InGaN2 (space group R3m), neutral Ga interstitial, 28-atom cell, from the pure elements | PBE+D4 (remark: doubtful: it includes the strain energy of another functional's geometry) | defect formation energy: 4.71 eV
wurtzite ZnS (space group P63mc), (10-10) surface, 9.8 Å film | PBEsol | calculated band gap: 2.28 eV; vs lab value: bulk ZnS (2H, P63mc): band gap 3.91 eV (2 K, gap at Gamma)
monoclinic FeNi2C (space group No. 9) | PBE (remark: doubtful: it includes the strain energy of another functional's geometry) | energy of formation: 0.09 eV/atom
trigonal MgCdTe2 (space group No. 156), (11-20) surface plane, slab thickness = 9.1 Å | PBE (remark: doubtful: it includes the strain energy of another functional's geometry) | surface energy: 0.22 J/m2
SnGeS2 (space group Pmc21), sheet, 1 layer | rev-vdW-DF2 | cleavage energy: 0.54 J/m2
MgZnO2 (space group P-6m2), (11-20) surface, 7.0 Å film | PET-OMat-S (machine-learned potential) | surface energy: 1.05 J/m2
Al4SiO8 (space group C2/m), (001) surface, 7.4 Å film | LDA | ionization energy: 6.89 eV
hexagonal PbI2 (space group No. 186) | PBEsol+D3(BJ) | calculated band gap: 2.07 eV; vs lab value: band gap 2.54 eV (4-layer polytype, 1.5 K)
tetragonal ZrN (space group No. 139), (001) biaxial strain, ε_∥ = -0.75% | LDA | density of states within about 0.4 eV of the Fermi level: 0.322 states/eV per atom
rhombohedral TiTaC2 (space group No. 166), (11-20) surface plane, slab thickness = 9.4 Å | PBE | calculated band gap: 0.00 eV
trigonal InGaSb2 (space group No. 156) | PET-MAD-S 1.6 (machine-learned potential) | energy of formation: -0.20 eV/atom
Zr2Si3Ge5 (space group I-4m2) | r²SCAN | volume: 24.3 Å³/atom
rhombohedral Ga5PAs2Sb2 (space group No. 160), (11-20) surface plane, slab thickness = 8.2 Å | PBEsol | calculated smallest direct gap: 1.060 eV
rhombohedral Al2CTe (space group No. 160), (11-20) surface plane, slab thickness = 7.3 Å | HSE06 | calculated smallest direct gap: 1.576 eV
trigonal TiTaNbC3 (space group No. 164), Sc at the Ta position (Sc_{Ta}) (site 2 of 2), 25% Sc-doped | PBEsol | lattice constant a: 3.118 Å | lattice constant c: 15.28 Å | mean distance from the doped site to its 6 nearest neighbours: 2.281 Å | change in volume per atom: 0.679 %
rhombohedral K3NbSe4 (space group No. 161) | PBEsol | calculated band gap: 1.70 eV
KCNS (space group Pbcm) | r²SCAN | volume: 21.0 Å³/atom; vs lab value: volume 20.93 Å³/atom (diffraction)
w-BN (space group No. 186), (11-20) surface plane, slab thickness = 5.1 Å | PBE | ionization energy: 6.56 eV
triclinic Pb5CdTe6 (space group No. 2), neutral Te-on-Pb antisite (Te_{Pb}) (site 2 of 3), vs. pure elements, 24 atoms/cell | r²SCAN+rVV10 (remark: doubtful: it includes the strain energy of another functional's geometry) | defect formation energy: 1.45 eV
monoclinic TiGeSi2O8 (space group No. 5) | PBEsol | elastic Debye temperature: 375.2 K
NaAgSc2Te4 (space group P4/mmm), I substituting for Te (next to 2 Ag and 4 Sc), 1 in 16 | AM05 (remark: doubtful: it includes the strain energy of another functional's geometry) | substitution energy: 0.34 eV
orthorhombic MgZnF4 (space group No. 65) | PET-MAD-S 1.6 (machine-learned potential) | volume: 11.2 Å³/atom
cubic Sc4Ir7Si6 (space group No. 229), Hf at the Sc position (Hf_{Sc}), 1 out of 8 | r²SCAN+D3(BJ)-ATM+SOC | density of states within about 0.4 eV of the Fermi level: 0.410 states/eV per atom
trigonal HgZnO2 (space group No. 156), (11-20) surface plane, slab thickness = 5.0 Å | PBEsol | surface energy: 0.42 J/m2